Simulation summary

At the MACE-MPA-0 (machine-learned potential) level, MgAu2Al (space group P4/mmm) shows a volume of 17 Å^3/atom.
At the PET-OMat-S (machine-learned potential) level, ordered InP0.5As0.5 (space group R-3m) shows a formation enthalpy of -0.1 eV per atom.
According to r²SCAN, Mg2CdZnO4 (magnesium cadmium zinc oxide) (space group R3m) has a calculated bandgap of 2.1 eV.
According to GGA-PBEsol, Na2Al2STeSe2 (space group C2) (on the lattice of Ag2Al2STeSe2) has a lowest ω_opt(Γ) (< 0 if imaginary) of 21.27 cm⁻¹, an average high-frequency dielectric constant of 5.197 and an orientationally averaged refractive index in the long-wavelength limit of 2.280.
According to r²SCAN, PbNb2O6 (lead niobium oxide) (space group C2/m) has a volume of 15 Å^3/atom. In experiments on PbNb2O6 (R3m), the volume is 13.62 Å³/atom (diffraction).
At the TM level, F2FeO2Sr2 (space group I4/mmm) (-3.6% strain along [110], no Poisson relaxation) shows a DOS near E_F (about ±0.2 eV) of 0.292 states/eV per atom, an electron spin polarization in an energy window around E_F of -76.13 % and a maximum site-projected spin moment of 2.972 μ_B.
At the HSE level, CaCuC2 (calcium copper carbide) (space group Amm2) shows a volume of 13 Å^3/atom.
At the SOGGA11 level, In3GaSb4 (space group I-42m) shows a volume of 34 Å^3/atom.
At the HSE level, CdZr3N (space group Pmmm) (on the lattice of MgZr3N) shows a DOS near E_F (about ±0.2 eV) of 0.414 states/eV per atom.
According to r2SCAN+D4, Au2AlGaS4 (gold aluminum gallium sulfide) (space group I-4) has an electron effective mass m* of 0.14 mₑ.
According to SevenNet-0+D3(BJ) (machine-learned potential), O1-NiO2 (space group P-3m1) (-1.6% uniaxial strain along [1-100]) has an E(ε) − E(0) of 1.568 meV per atom and a σ_uniaxial (tensile > 0) of -3.217 GPa.
At the r²SCAN level, AcCsSeTe (space group R3m) shows an a-axis length of 4.759 Å, a c-axis lattice parameter of 26.11 Å, a volumetric mass density of 5.510 g/cm3 and an average nearest-neighbor distance of 3.357 Å.
At the vdW-DF level, SrO2 (strontium oxide) (space group C2/c) (under an applied pressure of 2.5 GPa) shows a volume of 16 Å^3/atom. Experiment gives SrO2 (I4/mmm) at ambient pressure a volume of 13.76 Å³/atom (diffraction).
According to GGA-PBEsol, SrCu (space group R-3m) (-2% uniaxial strain along [0001]) (remark: without LO-TO splitting) has a top zone-centre optical mode of 185 cm⁻¹.
At the PET-OMat-S (machine-learned potential) level, Ga3NPAs (space group P3m1) (at 10 GPa) shows a volume of 17 Å^3/atom.
According to DFT-LDA, Cu2HgSnS4 (space group I-42m) (-2.4% uniaxial strain along [100]) has a calculated bandgap of 0.0 eV. Measurements on unstrained Cu2HgSnS4 (I-42m) find a band gap of 0.9 eV (powder, diffuse reflectance).
According to GGA-PBEsol, CrVO4-type InO4P (space group Cmcm) (remark: without LO-TO splitting) has a top zone-centre optical mode of 1138 cm⁻¹.
According to HSEsol, AlAsCdSe (space group R3m) (lattice fixed to that of ZnAlAsSe) has a calculated lowest direct band-gap energy E_dir of 2.532 eV.
According to DFT-LDA, K3NbO4 (potassium niobium oxide) (space group I4/mmm) (remark: doubtful: it includes the strain energy of another functional's geometry) has a formation enthalpy of -2.1 eV per atom.
At the HSE level, Al2ILiS3 (space group Cm) shows a calculated lowest direct band-gap energy E_dir of 3.164 eV.
According to GGA-PBEsol, Al2Cu2HfZn2Zr (space group P-4m2) has a volume of 15 Å^3/atom.
According to r2SCAN+rVV10, CaS2Se2Zn3 (space group Amm2) has a formation enthalpy of -1.2 eV per atom.
According to HSE03, At2BaCaH2O2 (space group Cm) has an aggregate compressional wave velocity V_P of 2.438 km/s, a polycrystalline transverse sound velocity of 1.118 km/s and a θ_D^el of 126.7 K.
At the r²SCAN level, Cd2HgMgTe4 (cadmium mercury magnesium telluride) (space group Pmm2) shows a volume of 35 Å^3/atom.